When unstrained ZnSe (wurtzite, P63mc) is measured, the band gap is 2.8 eV (0 K, direct). hexagonal ZnSe in P63mc, #186 (constrained to the ZnS lattice) was studied in DFT-PBE, where its calculated band gap equals 2.12 eV. Within DFT-PBE, Sr4Ni7Sn9 in P-4m2 is found to have a unit-cell edge length a of 4.514 Å and a lattice parameter c of 21.64 Å. In the lab, MgSiO3 (Pbca) at ambient pressure shows a volume of 10.41 Å³/atom (diffraction). MgSiO3 in Cm (at 5 GPa) was studied in DFT-PBEsol, where its cell volume per atom equals 9.5 Å³ per atom. Nb6CN2 in P-3m1 (-1% biaxial strain in the (0001) plane) was studied in DFT-PBEsol (remark: doubtful: the average over energy may be far from the value at the Fermi level itself, and can even change the other way), where its D(E) averaged from about 0.2 eV below to about 0.2 eV above EF equals 0.415 states/eV per atom. monoclinic InGa2AlP4 in Pm, #6 (under biaxial strain of +0.5% in the (010) plane) was studied in DFT-PBE, where its unit-cell edge length a equals 6.914 Å, its lattice parameter b equals 3.959 Å, its lattice parameter c equals 6.924 Å, its calculated density equals 3.764 g/cm³, its average nearest-neighbor distance equals 2.410 Å and its minimum first-shell distance around Al equals 2.368 Å. Within DFT (LDA), hexagonal MoPtTe4 in P-6m2, #187 is found to have a bulk modulus B0 of 53 GPa. Within DFT-PBEsol, monoclinic Nb6As5P in C2, #5 is found to have a minimum first-shell distance around As of 2.582 Å and a longest As–neighbour distance in the first coordination sphere of 2.624 Å. rhombohedral Li4NbNi3O8 in R-3m, #166 was studied in DFT-r2SCAN, where its maximum local spin moment equals 1.440 μ_B. Measurements on unstrained BaZrO3 (perovskite, Pm-3m) find a band gap of 5.0 eV (powder, optical spectroscopy). Within DFT-PBEsol, cubic BaZrO3 in Pm-3m, #221 ([111] axis strained uniaxially by -1%) is found to have a calculated band gap of 3.08 eV. orthorhombic HfZr2VN4 in Pmm2, #25 (ferromagnetically ordered) was studied in DFT-PBEsol, where its D(E) averaged from about 0.4 eV below to about 0.4 eV above EF equals 0.459 states/eV per atom, its spin polarisation in the vicinity of the Fermi level equals 20.82 % and its maximum local spin moment equals 1.206 μ_B. Within WC, trigonal MgHg2S2Se in P3m1, #156 is found to have a calculated band gap of 0.00 eV. SnSiSe4 in I-4 was studied in DFT-PBE, where its cell volume per atom equals 30.9 Å³ per atom.